Calculated properties

GW (G0W0 from r²SCAN) predicts that SrMg2N2 in P-3m1 (start: r²SCAN) has a calculated bandgap energy of 3.36 eV.

r²SCANh predicts that Ba₃MoO₆ in P2₁/c, no. 14 has a calculated bandgap energy of 3.37 eV.

GW (G0W0 from r²SCAN) gives Sr3SbP in P21/c (start: r²SCAN) a calculated bandgap energy of 1.45 eV.

hybrid DFT (HSE06) predicts that Cu₂HgSiTe₃S in Cm, no. 8 has a calculated bandgap energy of 0.79 eV.

B3LYP predicts that Cu₈Sn₃GeS₁₂ in P1, no. 1 has a calculated bandgap energy of 1.02 eV.

HSE06 with spin-orbit coupling predicts that InAsSe in Pbam has a calculated bandgap energy of 1.23 eV.

hybrid DFT (HSE06) predicts that CuHg₂AlSe₄ in I4̄, no. 82 has a calculated bandgap energy of 0.84 eV.

DD-r²SCANH with spin-orbit coupling gives ZrP₂O₇ (zirconium(IV) pyrophosphate) in Pnnm, no. 58 a calculated bandgap energy of 8.50 eV.

r²SCAN+rVV10 predicts that CsIn₂Br₃ in Pmc2₁, no. 26 has a calculated bandgap energy of 1.61 eV.

DFT (r2SCAN) gives CdSnN2 in Pna21 a calculated bandgap energy of 0.15 eV.

r²SCANh gives Sc₂GeSe₄ in Fd3̄m, no. 227 a calculated bandgap energy of 1.37 eV.

hybrid DFT (HSE06) gives AgCO₂ (disilver oxalate) in P2₁/c, no. 14 a calculated bandgap energy of 4.02 eV.

hybrid DFT (HSE06) predicts that Al₂SiSe in I4̄2d, no. 122 has a calculated bandgap energy of 1.78 eV.

r²SCANh predicts that AgMg2InTe4 in I-42m has a calculated bandgap energy of 2.18 eV.

DFT (r2SCAN) gives RbNa₃Ag₈ in P3m1, no. 156 a calculated bandgap energy of 0.00 eV.

HSE06+D3 gives Au3(NO2)4(NO3)16As in P-1 a calculated bandgap energy of 3.38 eV.

DFT (r2SCAN) predicts that U₃Zr₅N₈ in R3̄m, no. 166 has a calculated bandgap energy of 0.00 eV.

hybrid DFT (HSE06) predicts that orthorhombic magnesium silicon nitride has a calculated bandgap energy of 5.56 eV. Experiment gives it a band gap of 5.6 eV (X-ray emission and absorption).

DFT (r2SCAN) predicts that Y₃SnN₂ in P6₃/mmc, no. 194 has a calculated bandgap energy of 0.00 eV.

DD-r²SCANH with spin-orbit coupling predicts that Mg2Si2AsP3 in C2 has a calculated bandgap energy of 2.15 eV.

HSE06+D3 gives Cd2ZnS3 in Imm2 a calculated bandgap energy of 2.46 eV.

hybrid DFT (HSE06) gives OsSbTe in P2₁/c, no. 14 a calculated bandgap energy of 1.65 eV.

hybrid DFT (HSE06) predicts that Ba₃Ga₄O₉ in P1̄, no. 2 has a calculated bandgap energy of 4.69 eV.

an optimally tuned hybrid with spin-orbit coupling gives perovskite cadmium metastannate a calculated bandgap energy of 3.03 eV. Experiment gives it a band gap of 3.0 eV (powder).

DFT (r2SCAN) predicts that hexagonal gadolinium sesquioxide has a calculated bandgap energy of 4.34 eV. Measurements on Gd2O3 (Ia-3) find a band gap of 5.2 eV.

r²SCAN+rVV10 predicts that NaErP₂S₆ in P1̄, no. 2 (remark: 4f levels left out) has a calculated bandgap energy of 2.88 eV.

hybrid DFT (HSE06) gives Y₁₇Zr₆MoO₃₆ in P1, no. 1 a calculated bandgap energy of 1.41 eV.

HSE06 with spin-orbit coupling gives zircon-type lutetium vanadate in I4₁/amd, no. 141 a calculated bandgap energy of 4.48 eV. In experiments on LuVO4 (I41/amd), the band gap is 3.79 eV (normal-incidence reflectance maximum).

r²SCAN+rVV10 predicts that In₂Ga₃As₃S₃ in Pmm2, no. 25 has a calculated bandgap energy of 1.26 eV.

hybrid DFT (HSE06) gives chalcopyrite zinc tin diarsenide in I4̄2d, no. 122 a calculated bandgap energy of 0.76 eV. As measured, it has a band gap of 0.67 eV.

hybrid DFT (HSE06) predicts that TmSbO₄ in P1̄, no. 2 (remark: 4f levels left out) has a calculated bandgap energy of 4.33 eV.

r²SCANh predicts that BiScSe₃ in P2₁/m, no. 11 has a calculated bandgap energy of 1.67 eV.